LDA gives orthorhombic ZnGeN₂ (space group Pna2₁) a conduction-band effective mass of 0.19 m_0.
Experiment gives unstrained GaN (P63mc) a band gap of 3.45 eV (298 K, direct). HSE06@PBE predicts that wurtzite GaN (+4.5% (0001) biaxial strain, out-of-plane dimension fixed) has a theoretical minimum vertical band gap of 2.141 eV.
LDA gives bismuth tantalum selenide (BiTaSe₄) (space group P2/m) an atomic volume of 24.3 Å3/atom.
Experiment gives unstrained PbS0.5Se0.5 (alloy, Fm-3m) a band gap of 0.33 eV (300 K). PBE gives ordered PbS₀.₅Se₀.₅ (space group R3̄m) (+1.2% biaxial strain parallel to (101̄0)) a theoretical minimum vertical band gap of 0.490 eV.
HSE06@PBE predicts that orthorhombic SiSe₂ (+1.5% biaxial strain parallel to (001)) has a theoretical minimum vertical band gap of 2.913 eV.
r²SCAN gives WMo2N3 (space group P63/mmc) (at 5 GPa) an atomic volume of 9.9 Å3/atom.
PBEsol gives rutile FeF₂ (space group P4₂/mnm) a theoretical minimum vertical band gap of 0.269 eV.
Measurements on Zr0.5Ti0.5O2 (alloy, Pbcn) find a band gap of 3.65 eV (diffuse reflectance at room temperature). PBE predicts that ordered Zr₀.₅Ti₀.₅O₂ (space group P2₁/m) has a theoretical energy gap of 2.91 eV.